First-principles data

MnNb2Ge (Ama2); DFT-LDA; mean atomic volume 14.7 A^3/atom
Ti2CuAl4 intermetallic (R3m); PET-MAD-S 1.6 (machine-learned potential); mean atomic volume 15.6 A^3/atom
lanthanum palladium germanide LaPd4Ge2 (P42/mnm); DFT (PBEsol); D(E) averaged from about 0.4 eV below to about 0.4 eV above EF 0.539 states/eV per atom; Voigt–Reuss–Hill shear modulus 51.81 GPa; E_Hill 139.0 GPa; c11 183.4 GPa; c12 117.4 GPa; c13 127.7 GPa
ThZr2O6 (C2/m); r2SCAN+D3(BJ)-ATM (remark: doubtful: it includes the strain energy of another functional's geometry); heat of formation -3.84 eV per atom
HfNi4Al3 intermetallic (R-3m), aluminum-site lead (8-fold site), 1 of 12 replaced; hybrid DFT (HSE06); D(E) averaged from about 0.4 eV below to about 0.4 eV above EF 0.368 states/eV per atom
silver sulfide Ag2S3 (Fdd2), (100) surface, film thickness 12.0 Å; DFT (r2SCAN); conduction band minimum below the vacuum level 4.35 eV
Co2FeSi (Fm-3m); r2SCAN-L; D(E) averaged from about 0.4 eV below to about 0.4 eV above EF 0.831 states/eV per atom; spin polarization around the Fermi energy -61.87 %; maximum local spin moment 2.906 Bohr magnetons; vs experiment: ordered moment = 2.6 μB (L2_1 full Heusler, for Fe, 300 K, XMCD at L2)
Zr2Si (dizirconium silicide) (I4/mcm), zirconium-site lithium, 1 of 16 replaced; DFT (PBEsol); D(E) averaged from about 0.4 eV below to about 0.4 eV above EF 0.687 states/eV per atom
TiVO4 (I-4m2); PBEsol+DMFT; max. long-lived d moment (PM state) 0.915 Bohr magnetons; largest instantaneous d-shell moment m_inst 1.545 Bohr magnetons
antifluorite dipotassium polonide, (111) surface, film thickness 14.3 Å; hybrid DFT (HSE06); calculated band gap 2.30 eV
CoTeI, sheet; hybrid DFT (HSE06); calculated HOMO-LUMO energy gap ΔEHL 0.000 eV
SnPtS2Se2 (C2/m), isolated sheet, 1L nanosheet; DFT-LDA; calculated band gap 0.81 eV
PdSi2P3 (Imm2), neutral Si interstitial, 30-atom cell; N12 (remark: doubtful: the average over energy may be far from the value at the Fermi level itself, and can even change the other way); D(E) averaged from about 0.4 eV below to about 0.4 eV above EF 0.170 states/eV per atom
MgTeMoO6 (P21212), isolated sheet, 2-layer stack; optB88-vdW (remark: doubtful); harmonic average of the effective mass of holes over crystal directions 3.302 m_e
Co3Zn (P4/mmm); DFT-LDA; magnetic moment 1.05 μB/atom
chalcopyrite magnesium silicon diphosphide (I-42d), magnesium-site gold, 1 of 16 replaced; r2SCAN+D3(BJ); total spin magnetic moment of the cell 1 Bohr magnetons; maximum local spin moment 0.169 Bohr magnetons